Formula & Space group & System & Theory & Result & experiment \\
\hline
CsCl-type YZn & - & - & GGA-PBE & N(E) within ~0.2 eV of E$_F$ 1.124 states/eV per atom; Fermi-surface average of v$_F$ 3.084 10⁵ m/s & - \\
K$_2$NaCl$_3$ & P$\bar{3}$m1 & ordered P3m1 structure with 17% unlike-atom pairs & SevenNet-l3i5 (machine-learned potential) & total energy minus that of the P$\bar{3}$m1 configuration in which 33% of pairs are unlike 0.986 meV per atom & - \\
Ti$_4$GeSi$_7$ & C2 & uniaxial strain ∥ [001]: +3% & r²SCAN & longest Si bond length in the first coordination shell 3.263 angstrom; average lateral strain -0.362 % & - \\
Mn$_2$SnS$_4$ & Cmmm & +2.4% biaxial strain in (001), no Poisson relaxation & GGA-PBEsol & maximum atom-resolved spin moment 4.139 μ_B; ΔE vs. the undeformed cell 7.586 meV per atom; average in-plane stress (tensile positive) 2.754 GPa & - \\
Fe$_6$CoPt & P4/mmm & (100) in-plane biaxial strain of -0.8% & PW91 & N(E) within ~0.2 eV of E$_F$ 0.646 states/eV per atom; spin polarization near the Fermi level -34.07 %; maximum atom-resolved spin moment 2.717 μ_B & - \\
tetragonal cesium superoxide & I4/mmm & (001) in-plane biaxial strain of -1.2% & PET-OMAD-S (machine-learned potential) & volume 21.7 Å^3/atom & unstrained CsO2 (I4/mmm): volume 24.55 Å³/atom (diffraction) \\
1T-niobium diselenide & P$\bar{3}$m1 & - & rev-vdW-DF2 & volume 22.0 Å^3/atom & NbSe2 (P-6m2): volume 21.56 Å³/atom (diffraction) \\
YSeH & P$\bar{6}$m2 & +1.5% biaxial strain in (0001), no Poisson relaxation & GGA-PBE & conduction-band effective mass 0.28 mₑ & - \\
TaPtS4 & P2/m & - & LDA (VWN) & N(E) within ~0.2 eV of E$_F$ 0.551 states/eV per atom & - \\
SiGe & P-6m2 & at 0.5 GPa & GGA-PBE & volumetric strain -0.650 % & - \\
YInAlN$_3$ & C2/m & - & MS2 & conduction-band effective mass 0.17 mₑ & - \\
SrMn$_2$O$_4$ & C2/c & - & MACE-MPA-0 (machine-learned potential) & volume 13.4 Å^3/atom & - \\